HSE06 run on orthorhombic Na₂CsH₂F (Immm) finished: formation energy = -1.0 eV per atom
r2SCAN+U run on zinc-blende manganese(II) oxide finished: density = 4.45 g/cm³ [expt.: MnO (manganosite, Fm-3m): density 5.364 g/cm³ (printed as specific gravity)]
r2SCAN+U fit to orders, Monte Carlo run on monoclinic FeCoRb₂O₄ (Pc), transition: Curie finished: Curie temperature by the fit to orders = 792 K
HSE06 run on cubic LiNa₃Cl₄ (Pm-3m) finished: calculated band gap = 6.7 eV
r²SCAN run on ThCoB4 (Cmmm) finished: calculated band gap = 0.0 eV
r²SCAN run on orthorhombic chlorine pentafluoride (Pnma) finished: net magnetic moment = 0.0 μB per atom
PBE run on hexagonal Ca₃BaSe₄ (P6₃/mmc) finished: volume = 29 Å³ per atom
r2SCAN+rVV10 run on tetragonal Cs₂GeBrF₅ (I4mm) finished: calculated band gap = 4.6 eV
r2SCAN+rVV10 run on Lu8B18O27Cl24 (P3) finished: formation energy = -2.6 eV per atom
r²SCAN run on tetragonal calcium metaborate (I-4) finished: volume = 9 Å³ per atom [expt.: CaB2O4 (Pccn): volume 10.35 Å³/atom (diffraction)]
r2SCAN+rVV10 run on cubic Ru₄FeSi₃ (Im-3m) finished: largest atomic moment = 3.16 μB, magnetisation = 0.00 T, size of the spin polarisation at Fermi level = 0.0 %, lead of parallel spins over the best other order = -221 meV per magnetic atom
r²SCAN run on orthorhombic SnNi₂Hf₂ (Ama2) finished: density = 11.07 g/cm³, cohesive energy = 5.54 eV/atom, states at Fermi level = 0.426 per eV per atom
r²SCAN run on cubic AlPb₂SbO₆ (Fm-3m) finished: volume = 12 Å³ per atom
r2SCAN+U run on tetragonal Cr₂ScRb₄F₁₂ (I4₁md) finished: formation energy = -3.3 eV per atom
r2SCAN+U run on hexagonal sodium ferrite (P6₃mc) finished: formation energy = -1.8 eV per atom [expt.: Na2Fe2O4 (phase not stated): formation enthalpy -1330.5 kJ/mol (298 K)]
r²SCAN run on Co2PtO5 (C2/c) finished: density = 8.49 g/cm³, energy above competing phases = 94 meV/atom, cohesive energy = 4.64 eV/atom
HSE06 run on SrHgSnS4 (Ama2) finished: calculated least direct gap = 2.94 eV
HSE06 run on orthorhombic Y₂CaO₄ (Cmcm) finished: calculated least direct gap = 4.85 eV
r²SCAN run on rhombohedral WB₃P₅ (R3m) finished: shear modulus = 143.3 GPa, Young's modulus = 333 GPa
r2SCAN+U+rVV10 run on orthorhombic V₃HBr₅ (Cmcm) finished: formation energy = -0.9 eV per atom
r2SCAN+U run on tetragonal FeKI₄ (P4/nbm) finished: density = 3.81 g/cm³, energy above competing phases = 52 meV/atom
r2SCAN+rVV10 run on LuAlSe3 (P21/m) finished: volume = 27 Å³ per atom
r²SCAN run on rhombohedral Cu₃TeS₃Br (R3m) finished: volume = 21 Å³ per atom
HSE06 run on WTeO6 (R32) finished: calculated least direct gap = 3.30 eV